First-principles data

vdW-DF-cx gives C2 In4 Sn1 (space group R3m) a volume of 22 Å³ per atom.
SevenNet-0 (machine-learned potential) gives Rb4SnPtBr12 (space group P-3m1) a formation energy of -1.2 eV atom⁻¹.
r²SCAN+rVV10 predicts that V6O13 (space group C2/m) (-1.5% biaxial strain in the (001) plane) has a calculated E$_g$ of 0.0 eV. Experiment gives unstrained V6O13 (phase not stated) a band gap of 0.12 eV (100 K, insulating phase, approximate, angle-integrated photoemission gap, soft X-ray photoemission).
PBEsol gives a sheet of MoSe2 (+1% biaxial strain in its plane) (remark: without LO-TO splitting) a highest optical phonon frequency at Γ of 352 cm^-1.
rigid-ion Morse (force field) gives wurtzite MgO (biaxial ε$_∥$ = +1%, (11-20) plane) an elastic strain energy of 0.835 meV atom⁻¹ and a mean in-plane stress σ$_∥$ (positive = tensile) of 1.154 GPa.
PBEsol predicts that Co1 Ni1 (space group Pm-3m) has a formation energy of 0.2 eV atom⁻¹.
r2SCAN predicts that CsCl-type CsH has a volume of 28 Å³ per atom. When CsH (Fm-3m) is measured, the volume is 32.40 Å³/atom (diffraction).
GW (G₀W₀@PBE) gives SiO2 (space group Fd-3m) a calculated E$_g$ of 8.5 eV. In experiments on SiO2 (phase not stated), the band gap is 9.0 eV (indirect).